First-principles data

formula; symmetry; case; lab value; theory; remark; calculated bandgap energy [eV]
Al1 Ga1 In4 N6; Cm; -2% uniaxial strain along [001]; -; HSE06@PBE; -; 1.43
HfTa2NbC4; P2/m; -; -; DFT-PBEsol; -; 0.00
Al1 Ga2 In3 N6; P31m; +3% uniaxial strain along [0001]; -; DFT-PBEsol; -; 0.34
C3 Hf1 N3 Ti5; Cm; +3.6% biaxial strain in the (100) plane, other dimensions held; -; DFT-PBEsol; -; 0.00
Al2 N4 Sc1 Y1; Pmm2; -4.5% uniaxial strain along [100], other dimensions held; -; r2SCAN+rVV10; -; 1.04
P2 Pb1 Si1; R3m; -; -; DFT-HSE06; -; 0.69
Cu2 Ga2 Se3 Te1; R3m; -; -; PBE+D3(BJ); -; 0.00
Hf2 S1 Se1 Si2; P4mm; -; -; DFT-PBEsol; -; 0.00
Cd6 S3 Se2 Te1; Cm; -1% uniaxial strain along [001]; -; DFT-PBEsol; -; 0.46
Zr3Sn3N8; R3; -; -; DFT-PBEsol; -; 0.95
Co2 Fe2 Ni1 Pt1; P4mm; -; -; SCAN; -; 0.00
Ba3 O9 Sn2 Zr1; Cmmm; -; -; PBE0@PBE; -; 4.17
NaLiS2; P63/mmc; -3% biaxial strain in the (0001) plane; -; HSE06@PBE; -; 1.71
InGaSSe; P-6m2; -3% uniaxial strain along [1-100]; -; GW (G0W0@PBEsol); -; 1.49
Cl3 Mg1 Ti1; Cmcm; on the lattice of MgZrCl3; -; DFT-PBE; -; 0.00
Ge1 O1; -; isolated sheet; -; DFT-r2SCAN; doubtful; 3.45
Li3As; Fm-3m; -; -; r2SCAN0; -; 2.81
O4 Ti1 Zr1; Pc; on the lattice of HfZrO4; unstrained O4 Ti1 Zr1 (alloy, Pbcn): band gap 3.65 eV (diffuse reflectance at room temperature); DFT-HSE06; -; 4.38
C2 N4 O1 Y2; C2/c; -; -; HSE06@PBE; -; 4.82
Cs4BiTaCl12; R-3m; -; -; DFT-HSE06; -; 1.98
rutile SnO2; P42/mnm; -; band gap 3.6 eV (tetragonal); GW (G0W0@PBE); -; 2.46
La4 N2 O3; Pnnm; -; -; HSE06@PBE; -; 2.88
m-HfO2; -; -; band gap 6.0 eV (monoclinic, approximate); HSE06@PBE; -; 5.94
K1 O1 Te1 V1; Pmm2; -; -; DFT-HSE06; -; 0.00